DFT results

When tetragonal Hg2Au4YLa5 (I4mm) is calculated with HSEsol, the atomic volume is 26.4 Å³/atom. We ran PET-MAD-S 1.6 (machine-learned potential) on tetragonal InV2 (I4/mmm) (-1% equibiaxial strain in (001)) and found that its atomic volume is 15.7 Å³/atom. When Zn2Cd3SSe4 (Imm2) is calculated with DFT (r2SCAN), the atomic volume is 25.6 Å³/atom. We ran PET-MAD-S 1.6 (machine-learned potential) on hexagonal diindium trioxide (In2O3) (P63/mmc) and found that its atomic volume is 13.4 Å³/atom. In the lab, In2O3 (R-3c) shows a volume of 12.61 Å³/atom (diffraction).